Simulation summary

[r²SCAN+SOC] V2CuGa (010) surface [P21/m], 9.4 Å thick: calculated E_g = 0.0 eV
[mBEEF] MoNi2Cu [P4/mmm]: calculated E_g = 0.0 eV
[r2SCAN] Pt5PdCu4 [P4/mmm], (110) surface, 5.8 Å film: calculated E_g = 0.0 eV
[PBEsol+SOC] Co2Pt2Ni3 (100) surface [C2/m], 4.0 Å thick: calculated E_g = 0.0 eV
[PBEsol] La2Cu6Al [P-3m1]: calculated E_g = 0.0 eV
[HSE06] LiAgAl2Se4 [I-4]: calculated E_g = 3.1 eV
[HSE06] chalcopyrite ZnGeP2 [I-42d]: calculated E_g = 1.9 eV [experimental value: band gap 2.05 eV (experimental pseudodirect gap quoted from Landolt-Börnstein)]
[r²SCAN+SOC] Y3AlN (110) surface [Cmcm], 13.6 Å thick: calculated E_g = 0.0 eV
[HSE06] Ta4NbC4 [I4/m]: calculated E_g = 0.0 eV
[HSE03] Pd3Ni7 [C2/m], (110) surface, 10.4 Å film: calculated E_g = 0.0 eV
[HSE06] YIn6 [P4/nbm]: calculated E_g = 0.0 eV
[HSE06] Li5NBr2 (010) surface [Immm], 9.0 Å thick: calculated E_g = 1.9 eV
[LDA] SrZn2F6 (010) surface [C2/m], 4.0 Å thick: calculated E_g = 5.0 eV
[r²SCAN+D3(BJ)-ATM+SOC] Mg4Ag3Sn (11-20) surface [R-3m], 11.8 Å thick: calculated E_g = 0.0 eV
[r2SCAN] Pd2Mn3Ni2 [Fmm2] (remark: doubtful: it relaxed to a cell whose proportions differ from the given one's by over 8%): calculated E_g = 0.0 eV
[SCAN] BaBiAgSSe2 [Cmcm]: calculated E_g = 1.5 eV